Simulation summary

hexagonal GaAl$_2$N$_3$ (space group P6$_3$mc, hexagonal), +5.4% shear deformation between [1$\bar{1}$00] and [0001] | PET-MAD-S 1.6 (machine-learned potential) | energy relative to the unstrained cell: 10.32 meV/atom | shear stress: 5.765 GPa
orthorhombic TaW$_3$C$_2$N$_2$ (space group Pmm2, orthorhombic) | MACE-MPA-0 (machine-learned potential) | bulk modulus: 335 GPa
trigonal HfSeS (space group P$\bar{3}$m1, trigonal) | optB88-vdW | calculated band gap: 0.32 eV
MnPtNi2 (space group Pmmm), +0.5% uniaxial strain along [001] | PET-OMat-S (machine-learned potential) | volume: 12.7 Å³ per atom
Ni2Ge (space group P63/mmc) | LDA | volume: 11.0 Å³ per atom
trigonal GaBP$_2$ (space group P$\bar{3}$m1, trigonal) | rVV10 (remark: doubtful: it relaxed to a cell whose proportions differ from the given one's by over 8%) | energy of formation: 0.26 eV per atom
CuAlTe2 (space group R-3m) | PBE | lowest optical phonon at the zone centre (negative if imaginary): 46.76 cm⁻¹
fluorite HfO$_2$, at p = 8 GPa | PBEsol | calculated smallest direct gap: 3.855 eV [measured: HfO2 (phase not stated) at ambient pressure: smallest direct gap 5.9 eV]
orthorhombic SiGeO$_4$ (space group Cmmm, orthorhombic), -2.25% biaxial strain parallel to (001) | PBEsol | lattice constant a: 5.926 Å | lattice constant b: 5.991 Å | lattice constant c: 2.824 Å | density: 5.455 g/cm³ | mean distance to the nearest neighbour: 1.788 Å | shortest distance from O to its first shell of neighbours: 1.752 Å
half-Heusler TmNiSb | PBEsol | net moment: 0.57 μB per atom
orthorhombic CoCuInSb (space group Pmn2$_1$, orthorhombic), +1.2% biaxial strain parallel to (001) | PET-OMat-S (machine-learned potential) | volume: 18.3 Å³ per atom
orthorhombic CoFe (space group Cmmm, orthorhombic), +2.25% axial strain along [001] at fixed cross-section | MEAM (force field) | energy relative to the unstrained cell: 6.871 meV/atom | uniaxial stress, positive in tension: 8.332 GPa
trigonal Mg$_2$ZnO$_3$ (space group P$\bar{3}$m1, trigonal), uniaxial strain ∥ [0001]: -1% | PBE | lowest optical phonon at the zone centre (negative if imaginary): 134.9 cm⁻¹
monoclinic W$_3$Mo (space group P2/m, monoclinic), +1.5% axial strain along [100] at fixed cross-section | EAM (force field) | energy relative to the unstrained cell: 5.246 meV/atom | uniaxial stress, positive in tension: 6.909 GPa
monoclinic TiZrTaNbS$_8$ (space group P2/m, monoclinic) | PBE+D3(BJ) | volume: 19.0 Å³ per atom
HfSnS$_2$Se$_2$, freestanding sheet, +2% in-plane uniaxial strain perpendicular to the shortest lattice vector | PBEsol | energy relative to the unstrained cell: 2.779 meV/atom | uniaxial stress, positive in tension: 1.139 N/m
tetragonal Si$_2$CGe (space group P$\bar{4}$m2, tetragonal), -3% axial strain along [100] at fixed cross-section | PBE | density of states within about 0.2 eV of the Fermi level: 0.184 states/eV per atom | uniaxial stress, positive in tension: -3.635 GPa
β-Fe$_2$PO$_5$, +1.6% axial strain along [001] at fixed cross-section | r2SCAN | mean distance to the nearest neighbour: 1.733 Å | shortest distance from P to its first shell of neighbours: 1.532 Å | longest distance from P to its first shell of neighbours: 1.532 Å
Mg4GeSnO8 (space group P2/m) | MACE-MPA-0+D3(BJ) (machine-learned potential) | energy of formation: -2.49 eV per atom
monoclinic Cs$_2$Ge$_2$Cl$_3$Br$_3$ (space group Cm, monoclinic), +2.4% biaxial (001) strain at constant perpendicular cell length | PBEsol | hole mass (harmonic mean over directions): 0.060 m_e
cubic Y$_4$PN$_3$ (space group Pm$\bar{3}$m, cubic) | PBE | lowest optical phonon at the zone centre (negative if imaginary): -119.8 cm⁻¹
tetragonal Ba$_2$Sb (space group I4/mmm, tetragonal) | revPBE+D3(BJ) | density of states within about 0.2 eV of the Fermi level: 0.648 states/eV per atom
orthorhombic Nb$_2$O$_5$ (space group Cmmm, orthorhombic), uniaxial strain ∥ [100]: +1.6% | PBEsol | lattice constant a: 3.891 Å | lattice constant b: 12.92 Å | lattice constant c: 3.852 Å | density: 4.558 g/cm³ | mean distance to the nearest neighbour: 1.936 Å | shortest distance from O to its first shell of neighbours: 1.900 Å [measured: unstrained Nb2O5 (phase not stated): density 4.47 g/cm³ (given as specific gravity)]
tetragonal ZnHg$_3$SeTe$_3$ (space group P4/mmm, tetragonal) | MACE-MPA-0 (machine-learned potential) (remark: without LO-TO splitting) | top optical phonon: 121 cm⁻¹
orthorhombic KLaSn$_2$O$_6$ (space group Amm2, orthorhombic), at the lattice parameters of KLaTi$_2$O$_6$ | PBE | calculated smallest direct gap: 3.813 eV
orthorhombic SiO$_2$ (space group Ima2, orthorhombic) | rigid-ion Morse (force field) (remark: doubtful: it relaxed to a cell whose proportions differ from the given one's by over 8%) | volume: 19.0 Å³ per atom [measured: SiO2 (P3221): volume 12.54 Å³/atom (diffraction)]
CaSn (space group Cmcm) | PBE (remark: doubtful) | mean Fermi velocity: 4.096 10⁵ m/s
trigonal LaYO$_3$ (space group P$\bar{3}$m1, trigonal), -3% biaxial strain parallel to (0001) | PBEsol (remark: doubtful) | hole mass (harmonic mean over directions): 6.830 m_e
hexagonal InBP$_2$ (space group P$\bar{6}$m2, hexagonal) | LDA | mean Fermi velocity: 3.320 10⁵ m/s
BaTiO3 (space group Pm), +1.5% biaxial strain in the (001) plane | GW (G0W0@PBE) | calculated smallest direct gap: 3.480 eV [measured: unstrained BaTiO3 (tetragonal, P4mm): smallest direct gap 3.05 eV (single crystal, 298 K, from k^2 extrapolation, optical absorption edge)]
hexagonal SiSn (space group P6$_3$mc, hexagonal), uniaxial strain ∥ [1$\bar{1}$00]: +1% | PET-MAD-S 1.6 (machine-learned potential) | lowest optical phonon at the zone centre (negative if imaginary): 52.38 cm⁻¹
CdZnS2 (space group R3m) | r2SCAN | density: 4.489 g/cm³ | mean distance to the nearest neighbour: 2.402 Å | lattice constant a: 3.965 Å | lattice constant c: 39.44 Å | mean distance from the S site to its 4 nearest neighbours: 2.444 Å